Calculations on a neutral Te monovacancy (next to 3 Ga) in copper gallium telluride CuGa5Te8 in P-42m (28-atom cell) with PBEsol yield a computed gap between filled and empty levels of 0.000 eV.
Calculations on the (100) surface of ScCoH3 in Cmcm (6.9 Å film) with HSE06 (remark: doubtful: it includes the strain energy of another functional's geometry) yield a surface energy of 1.7 J/m2.
With PBEsol, we obtain for a neutral Mo self-interstitial in molybdenum nitride Mo3N2 in C2/c (30-atom cell, Mo-rich) a formation energy of 6.5 eV.
Calculations on beta-KP2SbSe6 in P21 with r2SCAN yield a lattice constant a of 6.968 Å, a lattice constant b of 8.188 Å and a lattice constant c of 10.14 Å.
With PBEsol, we obtain for a (010) thin film of intermetallic IrCo (about 8 Å thick ({0001} on the underlying hexagonal axes)) a lattice constant a of 4.529 Å, a lattice constant b of 5.157 Å, a mean distance to the nearest neighbour of 2.531 Å and a height between the outermost atoms of 6.213 Å.
Calculations on Zn6SiGe2O12 in P1 with r2SCAN yield a formation energy of -1.9 eV/atom.
With optB88-vdW, we obtain for a (110) thin film of intermetallic Zr2TiCu (about 11 Å thick, with Au for the outermost Cu) a density of states within about 0.2 eV of the Fermi level of 1.120 states/eV per atom.
With PET-MAD-S 1.6 (machine-learned potential), we obtain for intermetallic BaZn2AlGa4 in Immm a volume of 20 Å³/atom.
Measurements on VPt3 (Pm-3m) find a = 3.879 Å (diffraction). Calculations on intermetallic VPt3 in Pm-3m with PBEsol yield a lattice constant a of 3.870 Å, a density of 18.23 g/cm³, a mean distance to the nearest neighbour of 2.736 Å and a shortest distance between two atoms of 2.736 Å.
Calculations on a Ru-on-Rh substitution in rhodium copper germanide Rh2CuGe in Fm-3m (1 in 16) with HSE06 (remark: doubtful) yield a density of states within about 0.4 eV of the Fermi level of 0.291 states/eV per atom.
With HISS, we obtain for a N-on-S substitution in Cs4SSe in R-3m (1 in 4) a computed widest gap near the Fermi level of 1.914 eV, a computed gap between filled and empty levels of 1.914 eV, a net spin moment of the cell of 1 μB and a largest spin moment on one atom of 0.976 μB.
With r2SCAN, we obtain for the copper iridium aluminum oxide Cu7IrAl8O16 in P2/m (far pair) (remark: doubtful: the reference from which the result counts may be unsound) an interaction energy of the pair (negative for attraction) of -0.358 eV.
With PBEsol, we obtain for a neutral N monovacancy (next to 6 Nb) in Nb3V2C2N3 in P3m1 (40-atom cell, from the pure elements) a formation energy of 3.5 eV.
With PBEsol, we obtain for intermetallic VRh2(001) in Pnma (15.3 Å film) a density of states within about 0.2 eV of the Fermi level of 0.812 states/eV per atom.
Calculations on a Si-on-Sb substitution (site 2 of 2) in La4Sb3Bi in I4/mmm (1 in 12) with WC yield a density of states within about 0.4 eV of the Fermi level of 0.373 states/eV per atom.
With r2SCAN, we obtain for Ca substituting for Rb in Rb2LiInF6 in Fm-3m (1 in 8) (remark: doubtful: the result may have an error that comes from the set-up or the analysis) a mean distance from the doped site to its 12 nearest neighbours of 2.749 Å.